Calculated properties

Q: What does GGA-PBEsol give for the (10-10) CrF₃ surface (No. 167) (film thickness 5.7 Å)?
A: The mean distance to the nearest neighbour is 1.812 Å, the distance between the film's outermost nuclei is 6.064 Å and the shortest distance between two atoms is 1.735 Å.

Task: estimate the MACE-MPA-0 (machine-learned potential) result for SrPbZrTiO₆ (No. 82).
Answer: energy of formation -2.92 eV per atom

Task: estimate the HSEsol result for chalcopyrite CuAlS₂.
Answer: calculated band gap 2.92 eV
Measurements on it find a band gap of 3.5 eV (chalcopyrite, direct).

Task: estimate the GGA-PBEsol result for a two-dimensional (2D) nanosheet of W₂Zr₂S₆TeSe (remark: doubtful).
Answer: work function 5.52 eV

Q: What does GGA-PBEsol give for a neutral Ga vacancy in zinc-blende GaP (F-43m) (32-atom cell) (remark: doubtful: the moment doesn't fit the electron count, so bands are partly filled on this k-mesh)?
A: The net spin moment of the cell is 1.889 μB and the largest spin moment on one atom is 0.150 μB.

Task: estimate the HSE result for the (100) InAl₂SbAs₂ surface (No. 44) (film thickness 8.4 Å).
Answer: electron affinity 3.82 eV

Task: estimate the SevenNet-l3i5 (machine-learned potential) result for the neutral nitrogen vacancy (VN) (next to 4 Hf and 2 Zr) in Hf₃ZrN₄ (No. 139) (32-atom supercell, elemental reference states).
Answer: defect formation energy 3.11 eV

Q: What does PBEsol+D3(BJ) give for the (11-20) AlBN₂ surface (No. 156) (film thickness 5.7 Å)?
A: The electron affinity is 2.71 eV.

Task: estimate the rSCAN result for a two-dimensional (2D) nanosheet of PbSnBr₄.
Answer: electron affinity 4.22 eV

Task: estimate the LDA result for In₆AlGaTe₈ (No. 38) (remark: doubtful: it includes the strain energy of another functional's geometry).
Answer: energy of mixing from In3GaTe4 and In3AlTe4 in the Cmcm structure 0.014 meV/atom

Q: What does HSE06@PBE give for the (11-20) GeSi₂ surface (No. 164) (H-terminated 5.8 Å slab)?
A: The ionization potential is 5.16 eV.

Q: What does PET-OMat-S (machine-learned potential) give for TiCrP (P-62m)?
A: The volume is 12.8 Å³ per atom.
When it is measured, the volume is 12.96 Å³/atom (diffraction).